crystal	symmetry	system	measured	theory	remark	result
La8Y2Sb2SeS3	C2/m	-	-	HSE06	-	N(E) within ~0.4 eV of EF 0.738 states/eV per atom
hafnium niobium tin sulfide (Hf2NbSnS8)	P2/m	-	-	optB88-vdW	-	N(E) within ~0.4 eV of EF 0.279 states/eV per atom
vanadium tungsten titanium carbide (V3WTi2C6)	P-3m1	-	-	r²SCAN+SOC	-	N(E) within ~0.4 eV of EF 0.431 states/eV per atom
Co-In-Ni compound CoIn4Ni8	C2/m	in the CoPd4Ni8 lattice	-	PBEsol	-	N(E) within ~0.4 eV of EF 0.902 states/eV per atom; spin polarization near EF -23.87 %; maximum spin magnetic moment on a single atom 1.244 μB
Ti-Nb-Co-Ni compound Ti2NbCo6Ni3	R3m	biaxial ε∥ = +1%, (11-20) plane	-	r²SCAN+SOC	-	N(E) within ~0.4 eV of EF 0.962 states/eV per atom
VAu4	C2/m	+3% biaxial strain in the (100) plane	unstrained VAu4 (I4/m): ordered moment 1 μB (for V, pulsed-field magnetization)	rev-vdW-DF2	-	N(E) within ~0.4 eV of EF 0.790 states/eV per atom; maximum spin magnetic moment on a single atom 2.097 μB
gold copper oxide (Au2Cu2O3)	I41/amd	-	-	r2SCAN	doubtful	N(E) within ~0.4 eV of EF 0.213 states/eV per atom; maximum spin magnetic moment on a single atom 0.603 μB
MgAgHg2Te4	Ama2	-	-	SOGGA	-	N(E) within ~0.4 eV of EF 0.431 states/eV per atom
Ca-La-Li-In compound CaLaLiIn	P-43m	-	-	OFR2	-	N(E) within ~0.4 eV of EF 0.833 states/eV per atom
titanium niobium silicide (Ti3NbSi2)	Cmcm	-	-	HSE12s	-	N(E) within ~0.4 eV of EF 0.426 states/eV per atom
FeAs3O7	C2221	-	-	rMS-RPBEl	not the ground state	N(E) within ~0.4 eV of EF 0.233 states/eV per atom; spin polarization near EF -24.55 %; maximum spin magnetic moment on a single atom 1.098 μB
HfZrNb4Mo2C6	Pm	-	-	PBEsol	-	N(E) within ~0.4 eV of EF 0.440 states/eV per atom
NbW3S5Te3	P3m1	+3% biaxial strain in the (0001) plane	-	HSE06+D3(BJ)	-	N(E) within ~0.4 eV of EF 0.193 states/eV per atom
In6S2Te7	C2/m	-	-	PBEsol	-	N(E) within ~0.4 eV of EF 0.327 states/eV per atom
Mn3Fe3PdNi	Cmcm	-	-	MS-B86bl	-	N(E) within ~0.4 eV of EF 0.731 states/eV per atom; spin polarization near EF 34.80 %; maximum spin magnetic moment on a single atom 3.341 μB
calcium lanthanum platinum silicide (CaLa3Pt2Si2)	P1	-	-	PBEsol	-	N(E) within ~0.4 eV of EF 0.774 states/eV per atom
Y4GeBiSe2	Imma	Imma order with 46% unlike pairs	-	r2SCAN	-	N(E) within ~0.4 eV of EF 0.270 states/eV per atom; relative energy vs. P2/m ordering 0.732 meV atom⁻¹
Hf3NbO8	P-4m2	-2.25% biaxial strain in the (001) plane, other dimensions held	-	rev-vdW-DF2	doubtful: the average over energy may be far from the value at the Fermi level itself, and can even change the other way	N(E) within ~0.4 eV of EF 0.324 states/eV per atom
Ti2Pd2SiGe	P21/m	at p = 8 GPa	-	GAM	doubtful: the average over energy may be far from the value at the Fermi level itself, and can even change the other way	N(E) within ~0.4 eV of EF 0.471 states/eV per atom
V2SSe3	Pmn21	-	-	r²SCAN+rVV10	doubtful: the average over energy may be far from the value at the Fermi level itself, and can even change the other way	N(E) within ~0.4 eV of EF 0.495 states/eV per atom
zirconium vanadium tungsten nitride (ZrV2WN2)	P21/m	-	-	r²SCAN+SOC	-	N(E) within ~0.4 eV of EF 0.464 states/eV per atom
tin silicide (Sn9Si7)	P3m1	at p = 2 GPa	-	SCAN	-	N(E) within ~0.4 eV of EF 0.162 states/eV per atom
Au-Ni-Co-In compound AuNiCo6In4	P3m1	in the AuAgCo6In4 lattice	-	vdW-DF2	-	N(E) within ~0.4 eV of EF 1.175 states/eV per atom; spin polarization near EF -58.76 %; maximum spin magnetic moment on a single atom 1.772 μB
sodium thallium gallium nitride (Na3Tl3Ga2N6)	P-6	-	-	revTPSS	-	N(E) within ~0.4 eV of EF 0.513 states/eV per atom